Computed values

r2SCAN+U gives MnMgCa3O6 (R-3c, no. 167) a Pugh's ratio B/G of 1.60, a speed of sound (longitudinal) of 7.94 km/s, a transverse wave speed cT of 4.63 km/s, an average elastic wave velocity vm of 5.14 km/s, a Debye temperature of 678 K and a minimum lattice thermal conductivity κ_min of 1.9 W/m-K.

r2SCAN predicts that Ni3Ce2Si5 (Ibam, no. 72) (remark: metallic, and in good metals electrons carry most of the heat) has a Pugh's ratio B/G of 1.54, a speed of sound (longitudinal) of 6.13 km/s, a transverse wave speed cT of 3.62 km/s, an average elastic wave velocity vm of 4.01 km/s, a Debye temperature of 478 K and a minimum lattice thermal conductivity κ_min of 1.2 W/m-K.

r2SCAN predicts that Mn2Ni3Ge (R-3m) (remark: metallic, and in good metals electrons carry most of the heat) has a Pugh's ratio B/G of 1.73, a speed of sound (longitudinal) of 5.87 km/s, a transverse wave speed cT of 3.35 km/s, an average elastic wave velocity vm of 3.73 km/s, a Debye temperature of 478 K and a minimum lattice thermal conductivity κ_min of 1.3 W/m-K.

r2SCAN+rVV10 predicts that Sr2AgAuBi2 (P-6m2) (remark: metallic, and in good metals electrons carry most of the heat) has a Pugh's ratio B/G of 1.76, a speed of sound (longitudinal) of 3.08 km/s, a transverse wave speed cT of 1.75 km/s, an average elastic wave velocity vm of 1.95 km/s, a Debye temperature of 188 K and a minimum lattice thermal conductivity κ_min of 0.38 W/m-K.

r2SCAN gives SnRhFeTi (F-43m, no. 216) (remark: metallic, and in good metals electrons carry most of the heat) a Pugh's ratio B/G of 2.36, a speed of sound (longitudinal) of 5.43 km/s, a transverse wave speed cT of 2.83 km/s, an average elastic wave velocity vm of 3.17 km/s, a Debye temperature of 382 K and a minimum lattice thermal conductivity κ_min of 1.0 W/m-K.

r2SCAN predicts that La3O3S (R-3) has a Pugh's ratio B/G of 1.99, a speed of sound (longitudinal) of 5.18 km/s, a transverse wave speed cT of 2.84 km/s, an average elastic wave velocity vm of 3.17 km/s, a Debye temperature of 342 K and a minimum lattice thermal conductivity κ_min of 0.79 W/m-K.

r2SCAN gives InRh5Sr2Si2 (P4/mbm, no. 127) (remark: metallic, and in good metals electrons carry most of the heat) a Pugh's ratio B/G of 3.67, a speed of sound (longitudinal) of 4.43 km/s, a transverse wave speed cT of 1.98 km/s, an average elastic wave velocity vm of 2.23 km/s, a Debye temperature of 256 K and a minimum lattice thermal conductivity κ_min of 0.69 W/m-K.

r2SCAN gives Ca7KSi3O12F3 (P31c, no. 159) a Pugh's ratio B/G of 1.73, a speed of sound (longitudinal) of 7.11 km/s, a transverse wave speed cT of 4.06 km/s, an average elastic wave velocity vm of 4.51 km/s, a Debye temperature of 574 K and a minimum lattice thermal conductivity κ_min of 1.5 W/m-K.

r2SCAN predicts that Mg2Rh5AlB2 (P4/mbm) (remark: metallic, and in good metals electrons carry most of the heat) has a Pugh's ratio B/G of 1.91, a speed of sound (longitudinal) of 6.45 km/s, a transverse wave speed cT of 3.58 km/s, an average elastic wave velocity vm of 3.99 km/s, a Debye temperature of 510 K and a minimum lattice thermal conductivity κ_min of 1.4 W/m-K.

r2SCAN gives In4NiPr (Cmcm, no. 63) (remark: metallic, and in good metals electrons carry most of the heat) a Pugh's ratio B/G of 2.07, a speed of sound (longitudinal) of 3.87 km/s, a transverse wave speed cT of 2.10 km/s, an average elastic wave velocity vm of 2.34 km/s, a Debye temperature of 247 K and a minimum lattice thermal conductivity κ_min of 0.56 W/m-K.

r2SCAN+U gives cobalt ludwigite (Co3O5B) a Pugh's ratio B/G of 2.44, a speed of sound (longitudinal) of 7.38 km/s, a transverse wave speed cT of 3.80 km/s, an average elastic wave velocity vm of 4.25 km/s, a Debye temperature of 604 K and a minimum lattice thermal conductivity κ_min of 1.9 W/m-K.

As measured, Ru5La2B4 (Fmmm) has a Debye temperature of 369 K (Sr2Rh5B4-type orthorhombic, ceramic, calorimetric, heat capacity). r2SCAN gives Ru5La2B4 (Fmmm, no. 69) (remark: metallic, and in good metals electrons carry most of the heat) a Pugh's ratio B/G of 2.54, a speed of sound (longitudinal) of 5.61 km/s, a transverse wave speed cT of 2.85 km/s, an average elastic wave velocity vm of 3.20 km/s, a Debye temperature of 391 K and a minimum lattice thermal conductivity κ_min of 1.1 W/m-K.

r2SCAN predicts that Sn2Ag2Sc2La (R-3m, no. 166) (remark: metallic, and in good metals electrons carry most of the heat) has a Pugh's ratio B/G of 1.68, a speed of sound (longitudinal) of 4.25 km/s, a transverse wave speed cT of 2.44 km/s, an average elastic wave velocity vm of 2.71 km/s, a Debye temperature of 280 K and a minimum lattice thermal conductivity κ_min of 0.61 W/m-K.

r2SCAN gives Y3Cu6Ga5 (Immm) (remark: metallic, and in good metals electrons carry most of the heat) a Pugh's ratio B/G of 2.38, a speed of sound (longitudinal) of 4.75 km/s, a transverse wave speed cT of 2.47 km/s, an average elastic wave velocity vm of 2.76 km/s, a Debye temperature of 323 K and a minimum lattice thermal conductivity κ_min of 0.83 W/m-K.

r2SCAN+rVV10 gives Mo3WSe8 (P-6m2, no. 187) a Pugh's ratio B/G of 1.42, a speed of sound (longitudinal) of 3.64 km/s, a transverse wave speed cT of 2.19 km/s, an average elastic wave velocity vm of 2.42 km/s, a Debye temperature of 263 K and a minimum lattice thermal conductivity κ_min of 0.59 W/m-K.

r2SCAN gives Ru3Sc3GeAs2 (P-62m, no. 189) (remark: metallic, and in good metals electrons carry most of the heat) a Pugh's ratio B/G of 1.87, a speed of sound (longitudinal) of 6.14 km/s, a transverse wave speed cT of 3.43 km/s, an average elastic wave velocity vm of 3.82 km/s, a Debye temperature of 450 K and a minimum lattice thermal conductivity κ_min of 1.1 W/m-K.

r2SCAN+rVV10 predicts that C6H8O4 (P-1) has a Pugh's ratio B/G of 1.99, a speed of sound (longitudinal) of 4.12 km/s, a transverse wave speed cT of 2.26 km/s, an average elastic wave velocity vm of 2.52 km/s, a Debye temperature of 367 K and a minimum lattice thermal conductivity κ_min of 1.1 W/m-K.

r2SCAN gives KAuO2 (Cmcm) a Pugh's ratio B/G of 2.14, a speed of sound (longitudinal) of 3.16 km/s, a transverse wave speed cT of 1.70 km/s, an average elastic wave velocity vm of 1.90 km/s, a Debye temperature of 211 K and a minimum lattice thermal conductivity κ_min of 0.51 W/m-K.

r2SCAN+rVV10 predicts that AlSr2GeP (P21/m, no. 11) has a Pugh's ratio B/G of 1.67, a speed of sound (longitudinal) of 4.44 km/s, a transverse wave speed cT of 2.56 km/s, an average elastic wave velocity vm of 2.85 km/s, a Debye temperature of 278 K and a minimum lattice thermal conductivity κ_min of 0.57 W/m-K.

r2SCAN+U gives FeBi2SbO8 (Cmmm, no. 65) (remark: metallic, and in good metals electrons carry most of the heat) a Pugh's ratio B/G of 2.34, a speed of sound (longitudinal) of 5.82 km/s, a transverse wave speed cT of 3.03 km/s, an average elastic wave velocity vm of 3.40 km/s, a Debye temperature of 428 K and a minimum lattice thermal conductivity κ_min of 1.2 W/m-K.

r2SCAN predicts that Al2Ni2Y (P4/nmm, no. 129) (remark: metallic, and in good metals electrons carry most of the heat) has a Pugh's ratio B/G of 4.12, a speed of sound (longitudinal) of 5.34 km/s, a transverse wave speed cT of 2.29 km/s, an average elastic wave velocity vm of 2.58 km/s, a Debye temperature of 304 K and a minimum lattice thermal conductivity κ_min of 0.86 W/m-K.

r2SCAN+rVV10 predicts that CoHoCsSe3 (Cmcm, no. 63) has a Pugh's ratio B/G of 1.60, a speed of sound (longitudinal) of 3.12 km/s, a transverse wave speed cT of 1.82 km/s, an average elastic wave velocity vm of 2.02 km/s, a Debye temperature of 196 K and a minimum lattice thermal conductivity κ_min of 0.40 W/m-K.

r2SCAN+U predicts that Ni2CrV3(PO4)6 (P1) has a Pugh's ratio B/G of 2.51, a speed of sound (longitudinal) of 8.17 km/s, a transverse wave speed cT of 4.16 km/s, an average elastic wave velocity vm of 4.66 km/s, a Debye temperature of 611 K and a minimum lattice thermal conductivity κ_min of 1.8 W/m-K.

r2SCAN gives Ir5RhMo2 (Amm2, no. 38) (remark: metallic, and in good metals electrons carry most of the heat) a Pugh's ratio B/G of 1.83, a speed of sound (longitudinal) of 5.80 km/s, a transverse wave speed cT of 3.26 km/s, an average elastic wave velocity vm of 3.63 km/s, a Debye temperature of 445 K and a minimum lattice thermal conductivity κ_min of 1.2 W/m-K.

r2SCAN gives ZnRu3Zr8 (P4/mmm, no. 123) (remark: metallic, and in good metals electrons carry most of the heat) a Pugh's ratio B/G of 2.19, a speed of sound (longitudinal) of 5.20 km/s, a transverse wave speed cT of 2.77 km/s, an average elastic wave velocity vm of 3.09 km/s, a Debye temperature of 343 K and a minimum lattice thermal conductivity κ_min of 0.83 W/m-K.

r2SCAN predicts that PdFeLa2N (P4/mmm, no. 123) (remark: metallic, and in good metals electrons carry most of the heat) has a Pugh's ratio B/G of 2.36, a speed of sound (longitudinal) of 4.45 km/s, a transverse wave speed cT of 2.32 km/s, an average elastic wave velocity vm of 2.59 km/s, a Debye temperature of 283 K and a minimum lattice thermal conductivity κ_min of 0.68 W/m-K.

r2SCAN predicts that Ti3Hf2Sb2 (C2/m, no. 12) (remark: metallic, and in good metals electrons carry most of the heat) has a Pugh's ratio B/G of 1.86, a speed of sound (longitudinal) of 4.63 km/s, a transverse wave speed cT of 2.59 km/s, an average elastic wave velocity vm of 2.88 km/s, a Debye temperature of 314 K and a minimum lattice thermal conductivity κ_min of 0.73 W/m-K.

r2SCAN gives ZnPt5Ni4 (P4/mmm, no. 123) (remark: metallic, and in good metals electrons carry most of the heat) a Pugh's ratio B/G of 2.42, a speed of sound (longitudinal) of 4.65 km/s, a transverse wave speed cT of 2.40 km/s, an average elastic wave velocity vm of 2.69 km/s, a Debye temperature of 338 K and a minimum lattice thermal conductivity κ_min of 0.94 W/m-K.

r2SCAN predicts that GaZnON (Pmc21, no. 26) has a Pugh's ratio B/G of 2.42, a speed of sound (longitudinal) of 6.51 km/s, a transverse wave speed cT of 3.36 km/s, an average elastic wave velocity vm of 3.76 km/s, a Debye temperature of 494 K and a minimum lattice thermal conductivity κ_min of 1.4 W/m-K.

r2SCAN+U predicts that CoV2O6 (C2/c) has a Pugh's ratio B/G of 2.11, a speed of sound (longitudinal) of 5.53 km/s, a transverse wave speed cT of 2.98 km/s, an average elastic wave velocity vm of 3.33 km/s, a Debye temperature of 418 K and a minimum lattice thermal conductivity κ_min of 1.1 W/m-K.

r2SCAN gives CuPtNi (P4/nmm, no. 129) (remark: metallic, and in good metals electrons carry most of the heat) a Pugh's ratio B/G of 2.81, a speed of sound (longitudinal) of 4.71 km/s, a transverse wave speed cT of 2.31 km/s, an average elastic wave velocity vm of 2.60 km/s, a Debye temperature of 333 K and a minimum lattice thermal conductivity κ_min of 0.96 W/m-K.

r2SCAN predicts that InCa4O5 (I4/m, no. 87) (remark: metallic, and in good metals electrons carry most of the heat) has a Pugh's ratio B/G of 1.76, a speed of sound (longitudinal) of 6.98 km/s, a transverse wave speed cT of 3.97 km/s, an average elastic wave velocity vm of 4.42 km/s, a Debye temperature of 545 K and a minimum lattice thermal conductivity κ_min of 1.4 W/m-K.